{"compound": "Sc2InAlO6 (scandium indium aluminum oxide)", "space_group": "R3", "method": "SevenNet-l3i5 (machine-learned potential)", "remark": "without LO-TO splitting", "top optical phonon [cm⁻¹]": 644}
{"compound": "Ga3AsSb2", "space_group": "Imm2", "system": "under uniaxial strain of -0.8% in the [100] direction", "method": "PET-OMAD-S (machine-learned potential)", "remark": "without LO-TO splitting", "top optical phonon [cm⁻¹]": 246}
{"compound": "CuPt-ordered In0.5Ga0.5Sb", "system": "ε_biax = -0.8% in the (0001) plane", "method": "PBE", "remark": "without LO-TO splitting", "top optical phonon [cm⁻¹]": 201}
{"compound": "CdO", "space_group": "F-43m", "system": "+2% biaxial strain in the (110) plane", "method": "MACE-MPA-0 (machine-learned potential)", "remark": "without LO-TO splitting", "top optical phonon [cm⁻¹]": 303, "expt.": "unstrained CdO (rocksalt, Fm-3m): highest zone-centre phonon = 262 cm⁻¹ (infrared measurements)"}
{"compound": "Mo4CoPtNi2", "space_group": "P4/mmm", "method": "MACE-MPA-0 (machine-learned potential)", "remark": "without LO-TO splitting", "top optical phonon [cm⁻¹]": 209}
{"compound": "BaCaTi2O6 (barium calcium titanium oxide)", "space_group": "P4/mmm", "method": "PBEsol", "remark": "without LO-TO splitting", "top optical phonon [cm⁻¹]": 772}
{"compound": "intermetallic PtPdMn2", "space_group": "C2/m", "method": "SevenNet-0 (machine-learned potential)", "remark": "not the ground state; without LO-TO splitting", "top optical phonon [cm⁻¹]": 272}
{"compound": "YGaAl2O6 (yttrium gallium aluminum oxide)", "space_group": "R32", "method": "MACE-MPA-0 (machine-learned potential)", "remark": "without LO-TO splitting", "top optical phonon [cm⁻¹]": 746}
{"compound": "intermetallic AgIn4", "space_group": "I4/mmm", "method": "PBE", "remark": "without LO-TO splitting", "top optical phonon [cm⁻¹]": 101}
{"compound": "Cd2HgS3 (cadmium mercury sulfide)", "space_group": "P3m1", "method": "PBE", "remark": "without LO-TO splitting", "top optical phonon [cm⁻¹]": 276}
{"compound": "Sc2AlN3 (scandium aluminum nitride)", "space_group": "P-3m1", "system": "under uniaxial strain of +1.6% in the [0001] direction", "method": "PBEsol", "remark": "without LO-TO splitting", "top optical phonon [cm⁻¹]": 690}
{"compound": "Mg2CdZn3O6 (magnesium cadmium zinc oxide)", "space_group": "P3m1", "method": "MACE-MPA-0 (machine-learned potential)", "remark": "without LO-TO splitting", "top optical phonon [cm⁻¹]": 563}
{"compound": "NbAs (niobium arsenide)", "space_group": "I41md", "method": "PET-MAD-S 1.6 (machine-learned potential)", "remark": "without LO-TO splitting", "top optical phonon [cm⁻¹]": 271, "expt.": "highest zone-centre phonon = 268.2 cm⁻¹ (non-centrosymmetric body-centred tetragonal (NbAs type), single crystal, 300 K, polarized micro-Raman)"}
{"compound": "TiTaC", "space_group": "P3m1", "method": "PBE", "remark": "without LO-TO splitting", "top optical phonon [cm⁻¹]": 622}
{"compound": "IrAl5Cu", "space_group": "P-6m2", "method": "SevenNet-0 (machine-learned potential)", "remark": "without LO-TO splitting", "top optical phonon [cm⁻¹]": 516}
{"compound": "intermetallic Zr3Tl", "space_group": "Pm-3n", "method": "PBEsol", "remark": "without LO-TO splitting", "top optical phonon [cm⁻¹]": 245}
{"compound": "intermetallic ScNiZn2", "space_group": "Fm-3m", "method": "MACE-MPA-0 (machine-learned potential)", "remark": "without LO-TO splitting", "top optical phonon [cm⁻¹]": 228}
{"compound": "ordered AlP0.5As0.5", "space_group": "R3m", "method": "MACE-MPA-0 (machine-learned potential)", "remark": "without LO-TO splitting", "top optical phonon [cm⁻¹]": 396}
{"compound": "intermetallic ThNiSn", "space_group": "F-43m", "method": "AM05", "remark": "without LO-TO splitting", "top optical phonon [cm⁻¹]": 156}
{"compound": "intermetallic Ag3CuSn4", "space_group": "P-3m1", "method": "r2SCAN", "remark": "without LO-TO splitting", "top optical phonon [cm⁻¹]": 198}
{"compound": "SnSi5 (tin silicide)", "space_group": "P3m1", "system": "shear strain of +3.6% between the [0001] and [11-20] directions", "method": "PBEsol", "remark": "without LO-TO splitting", "top optical phonon [cm⁻¹]": 480}
{"compound": "KF (potassium fluoride)", "space_group": "Fm-3m", "system": "+2.4% (001) biaxial strain, out-of-plane dimension fixed", "method": "r2SCAN", "remark": "without LO-TO splitting", "top optical phonon [cm⁻¹]": 200, "expt.": "unstrained KF (Fm-3m): highest zone-centre phonon = 185.8 cm⁻¹"}
{"compound": "ZrSe2 (zirconium selenide)", "space_group": "P63/mmc", "method": "rVV10", "remark": "without LO-TO splitting", "top optical phonon [cm⁻¹]": 247}
{"compound": "rock-salt TiC", "system": "ε_biax = +1.5% in the (001) plane", "method": "GFN1-xTB (tight binding)", "remark": "without LO-TO splitting", "top optical phonon [cm⁻¹]": 414}
{"compound": "ZrSnTe4 (zirconium tin telluride)", "space_group": "P-3m1", "method": "LDA", "remark": "without LO-TO splitting", "top optical phonon [cm⁻¹]": 215}
{"compound": "InGaPAs", "space_group": "R3m", "system": "ε_biax = -1% in the (0001) plane", "method": "PBEsol", "remark": "without LO-TO splitting", "top optical phonon [cm⁻¹]": 318}
{"compound": "InBAl2N4", "space_group": "P-42m", "method": "PBEsol", "remark": "without LO-TO splitting", "top optical phonon [cm⁻¹]": 731}
{"compound": "half-Heusler TaFeSb", "space_group": "F-43m", "system": "-0.5% biaxial strain in the (001) plane", "method": "PBEsol", "remark": "without LO-TO splitting", "top optical phonon [cm⁻¹]": 282}
{"compound": "MgSnN2 (magnesium tin nitride)", "space_group": "P3m1", "system": "ε_biax = -2% in the (0001) plane", "method": "MACE-MPA-0+D3(BJ) (machine-learned potential)", "remark": "without LO-TO splitting", "top optical phonon [cm⁻¹]": 661}
{"compound": "fluorite-type NiSi2", "system": "under 12 GPa pressure", "method": "PBE", "remark": "without LO-TO splitting", "top optical phonon [cm⁻¹]": 358}
{"compound": "TiO2 (titanium oxide)", "space_group": "P3221", "method": "PBEsol", "remark": "without LO-TO splitting", "top optical phonon [cm⁻¹]": 975, "expt.": "TiO2 (rutile, P42/mnm): highest zone-centre phonon = 826 cm⁻¹ (Raman-active B2g mode)"}
{"compound": "K3NaLi4S4 (potassium sodium lithium sulfide)", "space_group": "P-43m", "method": "PET-OMAD-S+D3(BJ) (machine-learned potential)", "remark": "without LO-TO splitting", "top optical phonon [cm⁻¹]": 312}